DFT results

Compound; Space group; Case; Method; Remark; Result; experiment
monoclinic LaScPd2InGa; P2_1/m, No. 11; -; PBEsol+DMFT; -; "maximum dynamically screened moment of a d shell in the paramagnetic state 0.010 μ_B; maximum short-time (τ = 0) d-shell moment 0.767 μ_B; mass enhancement m*/m 1.006"; -
monoclinic YBiO2Te; P2_1/m, No. 11; -; DFT-PBEsol; -; average volume per atom 21 Å³/atom; -
rhombohedral Mg4Pd3Au; R-3m, No. 166; -; LAK; -; mean density of states in a window of roughly ±0.2 eV centred on EF 0.319 states/eV per atom; -
monoclinic La5V2O12; C2/m, No. 12; spin-polarized, FM; DFT-PBEsol; doubtful; electron effective mass 1.79 mₑ; -
C4H12Br4FeN; F-43m; -; rVV10; -; "hole conductivity effective mass (directional harmonic mean) 1.057 mₑ; G_VRH 5.02 GPa; Young's modulus (Voigt–Reuss–Hill average) 12.97 GPa; elastic modulus C11 18.11 GPa; elastic modulus C12 6.63 GPa; elastic modulus C44 4.58 GPa"; -
B1 CdO; -; +2% (110) biaxial strain; WC; -; average volume per atom 13 Å³/atom; unstrained CdO (Fm-3m): volume 12.95 Å³/atom (diffraction)
cubic Li3Ge; Fm-3m, No. 225; -; MACE-MPA-0 (machine-learned potential); -; average volume per atom 15 Å³/atom; -
TiAu4; Pnma; -0.75% biaxial strain in the (001) plane; DFT-HSE06; -; "mean density of states in a window of roughly ±0.4 eV centred on EF 0.310 states/eV per atom; E_strain 1.570 meV/atom; avg. in-plane stress (+ = tension) -1.998 GPa"; -
tetragonal GaInPAs; I-4m2, No. 119; -; DFT-HSE06; -; configurational energy (Pmm2 ordering taken as zero) 9.833 meV/atom; -
monoclinic ZnCdSbN3; Cm, No. 8; -; B3PW91; -; calculated energy gap 1.3 eV; -
tetragonal Ti2MoGe2; P4/mbm, No. 127; -; DFT-PBEsol; -; bulk modulus B0 172 GPa; -
hexagonal FeNiSb; P-62m, No. 189; -; MS-PBEl; not the ground state; formation energy from the elements 0.1 eV per atom; -
BaAg2SiS3Se; P1; -; DFT-PBEsol; -; average volume per atom 23 Å³/atom; -
tetragonal Li4NI; P4/nmm, No. 129; -; rev-vdW-DF2; -; average volume per atom 22 Å³/atom; -
monoclinic HfGeN2O; Cc, No. 9; under biaxial strain of -1.5% in the (001) plane, other dimensions fixed; DFT-PBEsol; -; electron effective mass 0.60 mₑ; -
C18H16S2; P21/c; -; r2SCAN+D3(BJ); -; "cell parameter a 12.09 Å; cell length c 7.756 Å; ρ 1.402 g/cc; average distance from each atom to its closest neighbor 1.191 Å; angle β between the conventional lattice vectors a and c 108.2 degrees; d_min(H–first shell) 1.082 Å"; -